| Formula | Symmetry | Functional | Remark | Bulk modulus [GPa] | expt. |
|---|---|---|---|---|---|
| Nb2RuCo3 | P63/mmc | PET-OMat-S (machine-learned potential) | - | 219 | - |
| CuSnO₂ | P4mm | rVV10 | - | 41 | - |
| AlCuIrCo | I4̄m2 | SevenNet-l3i5 (machine-learned potential) | - | 201 | - |
| CoRuNb₂ | P4/mmm | MACE-MPA-0 (machine-learned potential) | doubtful: it relaxed to a cell whose proportions differ from the given one's by over 8% | 202 | - |
| Zn₄CdMgO₆ | R3 | CHGNet 0.3.0 (machine-learned potential) | - | 111 | - |
| ScCoBC | P4mm | MACE-MPA-0 (machine-learned potential) | - | 173 | - |
| CuAu-ordered Ga2AsSb | P-4m2 | PET-MAD-S 1.6 (machine-learned potential) | - | 56 | - |
| MoTa₂ | Fmmm | EAM (force field) | - | 216 | - |
| Bi₅AsSe₃Te₃ | P3m1 | SevenNet-0+D3(BJ) (machine-learned potential) | - | 48 | - |
| w-BN | P63mc | PET-OMat-S (machine-learned potential) | - | 360 | bulk modulus 375 GPa (synchrotron powder diffraction in a diamond anvil cell to 66 GPa) |
| ZrSe2 | I41/amd | GFN1-xTB (tight binding) | - | 46 | - |
| NbHfSiGe | Pmm2 | PET-OMAD-S (machine-learned potential) | - | 135 | - |
| LaTiBiO6 | P312 | SevenNet-l3i5 (machine-learned potential) | - | 117 | - |
| AuNa₃ | Fm3̄m | PET-OMat-S (machine-learned potential) | - | 19 | - |
| ordered Ge₀.₉Si₀.₁ | Imm2 | PET-OMat-S (machine-learned potential) | - | 58 | - |
| CuPtZr₂ | P4/mmm | EAM (force field) | - | 131 | - |